crystal & symmetry & system & measured & method & result \\
\hline
MgHg2SeTe2 & P3m1 & - & - & GGA-PBE & shear modulus (Hill average) 12.61 GPa; Young's modulus (Hill average) 33.88 GPa; elastic constant C11 56.56 GPa; elastic constant C12 28.34 GPa; elastic constant C13 23.77 GPa; elastic constant C33 60.44 GPa \\
trigonal Li3LaBi2 & P-3m1 & - & volume 24.06 Å³/atom (200 K, diffraction) & PET-OMat-S (machine-learned potential) & volume 24.7 Å³/atom \\
Co2SnO4 & Imma & on the lattice of Co2RuO4 & unstrained Co2SnO4 (alloy, Fd-3m): ordered moment 1.97 μB (for Co, 1.6 K, neutron powder diffraction) & GGA-PBE & largest spin moment on one atom 2.360 μB \\
Si2GeSn & Pm & +3% biaxial strain in the (010) plane & - & GGA-PBE & lattice constant a 7.346 Å; lattice constant b 4.060 Å; lattice constant c 7.381 Å; density 3.955 g/cm³; mean distance to the nearest neighbour 2.489 Å; shortest distance from Si to its first shell of neighbours 2.416 Å \\